Calculated properties

At the r²SCAN+SOC level, the (10-10) surface of Ge2Pd6S [P-62m] (6.0 Å thick film) shows an E_vac − EF of 4.78 eV.

According to SevenNet-l3i5 (machine-learned potential), manganese at the scandium position (Mn_Sc) in NiScZn4 [Pmma] (sublattice concentration 1/4) has an energy of substitution of 1.86 eV.

At the HLE16 level, a 2D form of AsCuF5 [C2/c] (number of layers: 2) (remark: not the ground state; doubtful) shows an E_vac − EF of 10.40 eV.

At the PBEsol level, In substituting for Al in a sheet of AlAsSiS (1 in 12) (remark: doubtful) shows an EA of 3.95 eV.

According to r2SCAN, the (10-10) surface of Co3SiTi2 [P63/mmc] (8.3 Å thick film) has a mean distance to the closest neighbouring atom of 2.396 Å, a z_max − z_min of the slab's atomic positions of 7.070 Å and a minimum interatomic distance of 2.264 Å.

According to PET-OMAD-S (machine-learned potential), S substituting for Se (site 4 of 4) in Cd3Zn5Se4Te4 [R3m] (1 in 12) has an energy of substitution of -0.14 eV.

According to r2SCAN, P substituting for S in CsAcS2 [R-3m] (1 in 14) has an energy of substitution of 3.45 eV.

At the r²SCAN+rVV10 level, the (10-10) surface of NiWP2 [P63/mmc] (8.6 Å film) shows an E_vac − EF of 5.13 eV.

According to TM, 1T-PtS2 has a calculated maximum gap around the Fermi energy of 0.690 eV and a calculated gap between the highest occupied and lowest unoccupied levels of 0.690 eV. When PtS2 (P-3m1) is measured, the band gap is 0.7 eV (powder, quoted from Hulliger).

At the PBEsol level, the (10-11) surface of GaSiO3 [P-31m] (10.1 Å film) shows a calculated direct gap Eg,dir of 3.241 eV.

According to WC, B2C2Y [I4/mcm] (remark: doubtful: it includes the strain energy of another functional's geometry) has a formation energy per atom of -0.51 eV/atom.

According to B3LYP, Ba4NO5Sr2 [C2/c] (far configuration) (remark: doubtful) has a calculated maximum gap around the Fermi energy of 2.604 eV.